Crystal & Space group & System & Theory & Remark & Theoretical VBM–CBM gap [eV] & lab value \\
\hline
BiF$_{10}$P & P$\bar{1}$, No. 2 & - & r2SCAN+D3(BJ) & - & 2.55 & - \\
cadmium zinc sulfide CdZnS$_{2}$ & P$\bar{4}$m2, No. 115 & -1% biaxial strain parallel to (110) & HSE06@PBE & - & 2.34 & - \\
Au-Ag-In compound AuAg$_{9}$In$_{2}$ & Cmmm, No. 65 & P = 6 GPa & DFT (PBE) & - & 0.00 & - \\
cubic BaTiO3 & Pm-3m & - & DFT (LDA) & - & 1.67 & band gap = 3.41 eV (thermal gap from high-temperature equilibrium conductivity (above 600 C), conductivity minimum vs PO2) \\
SnGeO2 & P4/nmm & - & LDA+SOC & - & 0.86 & - \\
TiSiO$_{4}$ (titanium orthosilicate) & Cmmm, No. 65 & +1.6% biaxial strain parallel to (010) & GW (G0W0 from PBE) & - & 2.74 & - \\
GeO$_{8}$Si$_{2}$Sn & Cmm2, No. 35 & - & HSE06@PBE & - & 4.35 & - \\
YCl$_{3}$ (yttrium trichloride) & - & 2D form & PBE0@PBE & - & 7.54 & - \\
WC & F-43m & - & SCAN & - & 0.00 & WC (P-6m2): band gap = 0 eV (a metal, no gap) \\
SSeW & R3m, No. 160 & (0001)-plane biaxial strain: +1.5%, cell clamped out of plane & GW (G0W0 from PBE) & - & 1.24 & SSeW (R3m): optical gap = 1.84 eV (film, 1 layer, photoluminescence band centre) \\
lanthanum iridium germanide LaIr$_{3}$Ge$_{2}$ & P6/mmm, No. 191 & - & optB86b-vdW & - & 0.00 & - \\
cadmium zinc bromide CdZnBr$_{4}$ & - & 2D form & hybrid DFT (HSE06) & - & 4.53 & - \\
A15 Nb$_{3}$Pt & - & -1.5% biaxial strain parallel to (111) & DFT (PBEsol) & - & 0.00 & unstrained Nb3Pt (A15, Pm-3n): band gap = 0 eV (a metal, no gap) \\
Ru-Rh-Co compound RuRhCo$_{2}$ & Cmmm, No. 65 & (001)-plane biaxial strain: +1.6%, cell clamped out of plane & DFT (PBE) & - & 0.00 & - \\
TiO$_{2}$ (titanium(IV) oxide) & P6$_{2}$22, No. 180 & - & hybrid DFT (HSE06) & - & 4.99 & TiO2 (phase not stated): band gap = 3.2 eV \\
CdCl$_{2}$ (cadmium dichloride) & R$\bar{3}$m, No. 166 & -1% biaxial strain parallel to (0001) & HSE06@PBE & - & 4.78 & unstrained CdCl2 (R-3m): band gap = 6.4 eV (single crystal, near-normal-incidence reflectance) \\
YAlO$_{3}$ (yttrium monoaluminate) & R32, No. 155 & +2% biaxial strain parallel to (0001) & HSE06@PBE & - & 5.57 & - \\
Ag$_{6}$BiSbSe$_{6}$ & R3, No. 146 & shear strain of +4.5% between the [11$\bar{2}$0] and [1$\bar{1}$00] directions & HSE06@PBE & - & 1.44 & - \\
WRuCuAl & Pmmm & - & DFT (r2SCAN) & - & 0.00 & - \\
Sb$_{2}$SeTeTh$_{2}$ & P2$_{1}$/m, No. 11 & P = 3 GPa & AM05 & - & 0.00 & - \\
InGa3Te2Se2 & P3m1 & - & HSE06@PBE & doubtful: the step to a band edge, which was taken from another method's bands, may not hold here & 0.00 & - \\
epsilon-iron monosilicide & P2$_{1}$3, No. 198 & - & RPBE & - & 0.15 & band gap = 0.06 eV (ε, B20) \\
beryllium zinc oxide Be$_{3}$ZnO$_{4}$ & Amm2, No. 38 & shear strain of +3.6% between the [001] and [010] directions & RPBE & - & 3.72 & - \\
In$_{4}$MgOP$_{4}$ & P$\bar{4}$3m, No. 215 & - & DFT (PBEsol) & - & 0.00 & - \\